Simulation summary

Nb3WS8 (space group R-3m) by r²SCAN+D3(BJ) => atomic volume 19.3 Å³/atom
monoclinic SnV2O6 (space group C2/c) by PET-OMAD-S (machine-learned potential) => atomic volume 11.2 Å³/atom
cubic LiCa4B3N6 (space group Im-3m) by SCAN+rVV10 => atomic volume 12.6 Å³/atom; vs experimental value: volume = 12.86 Å³/atom (diffraction)
tetragonal CoGa2Se4 (space group I-42m), +0.75% biaxial strain parallel to (001) by r2SCAN => atomic volume 24.0 Å³/atom
MgZnIn4O8 (space group F-43m), -2.25% uniaxial strain along [111] by PBEsol => atomic volume 12.6 Å³/atom
hexagonal Ti2Ge (space group P63/mmc) by PET-OMat-S (machine-learned potential) => atomic volume 15.8 Å³/atom
hexagonal VCoSi (space group P-62m) by AM05 => atomic volume 11.6 Å³/atom; vs experimental value: VCoSi (Pnma): volume = 12.23 Å³/atom (293 K, diffraction)
monoclinic ScAlPAs (space group Cc) by HSE06 => atomic volume 24.3 Å³/atom
orthorhombic lead(IV) oxide (space group Pnnm), at 4.5 gigapascals by r2SCAN => atomic volume 13.6 Å³/atom; vs experimental value: PbO2 (P42/mnm) at ambient pressure: volume = 13.88 Å³/atom (diffraction)
Sc2Ti4O11 (space group C2/m) by SevenNet-0+D3(BJ) (machine-learned potential) => atomic volume 11.9 Å³/atom
monoclinic CuAgAl10 (space group C2/m) by EAM (force field) => atomic volume 16.3 Å³/atom
rhombohedral GaAlNAs (space group R3m) by HSE06 => atomic volume 16.3 Å³/atom
orthorhombic Ni4ZnCuAl2 (space group Cmmm) by HSE06 => atomic volume 11.6 Å³/atom
tetragonal RuAuSn4 (space group P4/mmm) by LDA => atomic volume 22.4 Å³/atom
VWPd2 (space group Cmmm) by LDA => atomic volume 14.0 Å³/atom
PtSeSO8 (space group Cm) by HSE06+D3 => atomic volume 14.2 Å³/atom
cubic CoZn (space group Pm-3m) by LDA => atomic volume 11.0 Å³/atom
hexagonal SrHOI (space group P63mc), -2% biaxial strain parallel to (0001) by MACE-MPA-0 (machine-learned potential) => atomic volume 22.8 Å³/atom
orthorhombic PbCdSn2Te2Se2 (space group Pmmm) by PET-MAD-S 1.6 (machine-learned potential) => atomic volume 29.4 Å³/atom
orthorhombic Mg3Pt2Cu (space group Cmmm) by r2SCAN => atomic volume 15.4 Å³/atom
hcp zinc, starting from hexagonal close packing by PBEsol => atomic volume 14.1 Å³/atom; vs experimental value: volume = 15.21 Å³/atom (diffraction)
monoclinic Cu2HgSnSe3Te (space group Cm) by HSE06 => atomic volume 26.2 Å³/atom
tetragonal LaLuScAg3 (space group I4/mmm) by MACE-MPA-0 (machine-learned potential) => atomic volume 23.4 Å³/atom
tetragonal ditungsten boride (space group I4/mcm) by r²SCAN+SOC => atomic volume 12.3 Å³/atom; vs experimental value: volume = 12.26 Å³/atom (diffraction)